Simulation summary

Calculations on YTe [P$\bar{6}$m2] (+0.75% (0001) biaxial strain) with MACE-MPA-0 (machine-learned potential) yield a volume of 30 Å³/atom. In the lab, unstrained YTe (Fm-3m) shows a volume of 28.57 Å³/atom (diffraction).